Nb₂Se₃S, two-dimensional crystal, strained +0.75% along both in-plane axes | DFT (PBE) | DOS near EF (about ±0.2 eV) 0.854 states/eV per atom | ΔE vs. the undeformed cell 1.297 meV per atom | mean normal membrane stress (tension positive) 0.888 N/m
MoMn (Cmmm), +0.5% [100] uniaxial strain | DFT (PBEsol) | DOS near EF (about ±0.2 eV) 0.995 states/eV per atom | average band velocity magnitude at EF 4.255 10⁵ m/s | spin polarisation of the electronic states near the Fermi level 38.68 % | maximum site-projected spin moment 1.541 μB | ΔE vs. the undeformed cell 0.185 meV per atom | uniaxial stress (tension positive) 0.862 GPa
CoSnH₃ (Cmcm), -1.5% [001] uniaxial strain | PBE+D3(BJ) | DOS near EF (about ±0.2 eV) 0.388 states/eV per atom | ΔE vs. the undeformed cell 0.754 meV per atom | uniaxial stress (tension positive) -1.413 GPa
SnGeTe₄, two-dimensional crystal | LDA (VWN) | DOS near EF (about ±0.2 eV) 0.689 states/eV per atom
Fe₂AlB₂ MAB phase | revPBE | DOS near EF (about ±0.2 eV) 0.310 states/eV per atom | spin polarisation of the electronic states near the Fermi level 4.11 % | maximum site-projected spin moment 1.390 μB [experiment: ordered moment 1.19 μB (powder, for Fe, 2 K, saturation magnetization per Fe atom)]
antiperovskite Co3SnC (Pm-3m) | DFT (PBEsol) | DOS near EF (about ±0.2 eV) 0.806 states/eV per atom | spin polarisation of the electronic states near the Fermi level -15.69 % | maximum site-projected spin moment 0.550 μB
Ag2NiSn (P4/nmm), +2% biaxial strain in the (110) plane | DFT (PBEsol) | DOS near EF (about ±0.2 eV) 0.484 states/eV per atom | average in-plane stress (tensile positive) 2.587 GPa
D022 NbAl3 (I4/mmm) | DFT (PBE) | DOS near EF (about ±0.2 eV) 0.136 states/eV per atom | polarization-averaged intraband plasma energy 1.630 eV | orientationally averaged ρλ figure of merit 68.73 10⁻¹⁶ Ω m² | in-plane ρλ product 78.43 10⁻¹⁶ Ω m²